compound  symmetry  system  functional  remark  result  experimental value
NbSe2Te2Zr  P2/m  -  PBEsol  -  wavenumber of the lowest-lying optical phonon at the Brillouin zone centre (negative if imaginary) 91.35 cm⁻¹  -
AlSbV6  P-6m2  pressurized to 7.5 GPa  PBE  -  electronic DOS in a window of about ±0.2 eV centered on the Fermi energy 1.188 states/eV per atom  -
MnP-type AsCo  -  (001) plane strained biaxially by +3%, remaining dimensions unchanged  PBE  -  electronic DOS in a window of about ±0.2 eV centered on the Fermi energy 0.592 states/eV per atom; degree of spin polarisation around E_F 15.70 %; maximum site-projected spin moment 0.278 μB; avg. in-plane stress (+ = tension) 9.697 GPa  -
Al4MgS8Zn  F-43m  -  PBEsol  -  formation enthalpy -1.15 eV atom⁻¹  -
HfTi2VN4  P2/m  -  PET-OMat-S (machine-learned potential)  -  formation enthalpy -1.57 eV atom⁻¹  -
InS  P63/mmc  started as P63/mmc  PBE+D3(BJ)  -  length of lattice vector a 3.881 Å; length of lattice vector c 16.18 Å; theoretical density 4.621 g/cm^3; mean nearest-neighbour distance 2.533 Å; closest interatomic contact involving indium 2.533 Å  InS (orthorhombic, Pnnm): density = 5.2 g/cm³ (298 K)
AlB5N4As2  Cm  -  PET-OMAD-S (machine-learned potential)  -  wavenumber of the lowest-lying optical phonon at the Brillouin zone centre (negative if imaginary) 56.02 cm⁻¹  -
B20 CoSi  -  ε_biax = -1.5% in the (001) plane  GFN1-xTB (tight binding)  -  mean atomic volume 11.3 Å^3/atom  -
TaAgAl2  I4/mmm  -  PBE  -  theoretical density 8.485 g/cm^3; mean nearest-neighbour distance 2.834 Å; length of lattice vector a 4.194 Å; length of lattice vector c 7.627 Å; ⟨d⟩ from the Ag site to its 12 NNs 2.878 Å  -
Pb2SSe  R-3m  ε_biax = +3% in the (11-20) plane  PBE  -  theoretical direct gap E_g,dir 0.538 eV  unstrained PbS0.5Se0.5 (alloy, Fm-3m): band gap = 0.33 eV (300 K)
CdHgSeTe  Pmm2  -  PBE+D3(BJ)  without LO-TO splitting  highest-frequency Γ mode without LO–TO splitting 181 cm⁻¹  -
HfZr3C3N  R3m  -  PET-OMAD-S (machine-learned potential)  -  wavenumber of the lowest-lying optical phonon at the Brillouin zone centre (negative if imaginary) 111.2 cm⁻¹  -
KTaO3  Pm-3m  -  HSE06@PBE  -  theoretical direct gap E_g,dir 4.502 eV  smallest direct gap = 4.15 eV (295 K, spectroscopic ellipsometry)
BiCl3  -  2D form  PBEsol  -  theoretical energy gap 3.37 eV  -
rhombohedral BaTiO3  R3m  -4.5% uniaxial strain along [0001]  PBEsol  -  mean atomic volume 12.4 Å^3/atom  unstrained BaTiO3 (R3m): volume = 12.84 Å³/atom (diffraction)
TaNbSe5  Pm  on the lattice of TaNbS5  LDA  -  theoretical energy gap 0.00 eV  -
zinc blende HgSe  -  -  r2SCAN  -  polycrystalline longitudinal elastic wave velocity v_l 2.947 km/s; isotropic aggregate V_S 1.316 km/s; Debye temperature from elastic wave velocities 143.0 K  Debye temperature = 151 K (from elastic constants, 10 MHz pulse-echo elastic constants)
Cu3MgO4  Amm2  -  revPBE  -  magnetization M 0.00 μB/atom  -
MoSSe  P-6m2  -  GFN1-xTB (tight binding)  doubtful: it relaxed to a cell whose proportions differ from the given one's by over 8%  mean atomic volume 19.0 Å^3/atom  -
SnZrWSe6  P3m1  -  rev-vdW-DF2  -  mean atomic volume 23.8 Å^3/atom  -
CoGePdSi  Pm  -  PBE  -  electronic DOS in a window of about ±0.2 eV centered on the Fermi energy 0.332 states/eV per atom  -
NbSi4Ti  Amm2  ε_biax = -4.5% in the (001) plane  PBE  -  mean atomic volume 14.0 Å^3/atom  -
HfO4Sn  Cmmm  -1.5% uniaxial strain parallel to [010]  PBE  without LO-TO splitting  highest-frequency Γ mode without LO–TO splitting 756 cm⁻¹  -
CrN6Nb3Ti2  P3m1  -2% uniaxial strain parallel to [11-20]  PET-OMat-S (machine-learned potential)  -  ΔE vs. the undeformed cell 3.241 meV/atom; σ_uniaxial (tensile > 0) -5.169 GPa  -